Computed values

HSE06 gives Hf2MoPt in P4/mmm, tetragonal a K_0 of 181 GPa. PET-OMat-S (machine-learned potential) predicts that HfTa2Zn3 in P4/mmm, tetragonal (remark: without LO-TO splitting) has a top zone-centre optical mode of 205 cm⁻¹. evGW0@r2SCAN predicts that HgI (mercurous iodide) in I4/mmm, tetragonal (-3% biaxial strain in the (001) plane, other dimensions held) has a theoretical electronic band gap of 2.69 eV. Experiment gives HgI (I4/mmm) a band gap of 2.37 eV (at 300 K, by optical absorption, on a single crystal). r²SCAN gives VCrPt6 in P4/mmm, tetragonal (+0.75% biaxial strain in the (001) plane) a lattice constant a of 5.543 Å, a lattice parameter c of 3.873 Å, a density of 17.77 g/cm³, an average nearest-neighbor distance ⟨d_NN⟩ of 2.744 Å, a shortest center-to-vertex distance in the Cr coordination polyhedron of 2.771 Å and a largest Cr–ligand distance in the first coordination shell of 2.774 Å. PET-OMAD-S (machine-learned potential) gives Sr2Pd2Ag in P4/mbm, tetragonal a cell volume per atom of 23.6 Å3/atom. PET-OMat-S (machine-learned potential) predicts that SrCaNI in R-3m, rhombohedral has an enthalpy of formation of -1.20 eV per atom. HSE06 predicts that Ni5Al in Pmmn, orthorhombic has a magnetic moment per atom of 0.51 Bohr magnetons per atom. PET-OMAD-S (machine-learned potential) gives Ca4Pd2Au in R-3m a K_0 of 46 GPa. MACE-MPA-0 (machine-learned potential) gives Mn2Mo2Cr3Ru in Pmmm, orthorhombic (at 9 GPa) a cell volume per atom of 12.9 Å3/atom. GGA-PBEsol gives BeAg2HfS4 in I-42m a K_0 of 74 GPa. MACE-MPA-0 (machine-learned potential) gives LaHfBiO6 in P312, trigonal an enthalpy of formation of -2.64 eV per atom. LDA predicts that Hf2RuIr in Fm-3m, cubic has a cell volume per atom of 16.4 Å3/atom. MACE-MPA-0 (machine-learned potential) gives HfTi5Fe4Cu2 in I4/mmm, tetragonal a wavenumber of the lowest-lying optical phonon at the Brillouin zone centre (negative if imaginary) of 77.56 cm⁻¹. r2SCAN+SOC gives PdAgGa2 in P4/mmm, tetragonal a cell volume per atom of 15.7 Å3/atom. PBEsol+SOC gives ScPd5Sb in P4/mmm, tetragonal a DOS within ~0.2 eV of E_F of 0.213 states/eV per atom. AM05 gives Ta3NbW2Ag2 in Pmm2, orthorhombic (at 3 GPa) a theoretical electronic band gap of 0.00 eV.